orthorhombic TeO2 (tellurium dioxide) [Fdd2, orthorhombic] (+2% equibiaxial strain in (001)) was studied in PET-MAD-S 1.6 (machine-learned potential), where its average volume per atom equals 16.2 Å³/atom. When unstrained TeO2 (P41212) is measured, the volume is 14.66 Å³/atom (diffraction).
rhombohedral SnS2 (tin(IV) sulfide) [R-3m, rhombohedral] was studied in r2SCAN+D3(BJ), where its average volume per atom equals 23.0 Å³/atom.
rhombohedral In5Ga2P3As4 [R3m, rhombohedral] was studied in PBEsol, where its average volume per atom equals 25.4 Å³/atom.
triclinic Li2TlBiI4Br2 [P1, triclinic] was studied in MACE-MPA-0+D3(BJ) (machine-learned potential), where its average volume per atom equals 36.4 Å³/atom.
Within r²SCAN, orthorhombic MgLiVO4 [Cmcm, orthorhombic] (at 2.5 GPa) is found to have an average volume per atom of 10.5 Å³/atom. When MgLiVO4 (Cmcm) at ambient pressure is measured, the volume is 10.80 Å³/atom (293 K, diffraction).
Within SevenNet-l3i5 (machine-learned potential), monoclinic Ba2CuAuO4 [C2/m, monoclinic] is found to have an average volume per atom of 18.1 Å³/atom.
Within LDA, rhombohedral ordered CdS0.4Se0.6 [R-3m, rhombohedral] is found to have an average volume per atom of 20.9 Å³/atom.
Within LDA, rhombohedral In4NAs2P [R3m, rhombohedral] is found to have an average volume per atom of 23.6 Å³/atom.
monoclinic WTiN [C2/m, monoclinic] was studied in r2SCAN+SOC, where its average volume per atom equals 12.1 Å³/atom.
Within SevenNet-0 (machine-learned potential), YSc3Zn4 [P4/mmm] is found to have an average volume per atom of 19.9 Å³/atom.
Within r2SCAN-L, hexagonal WNi3 [P6_3/mmc, hexagonal] is found to have an average volume per atom of 11.9 Å³/atom.
Within r²SCAN, Mg2Zn3Se4Te [R3m] (-1.2% uniaxial strain along [1-100]) is found to have an average volume per atom of 25.3 Å³/atom.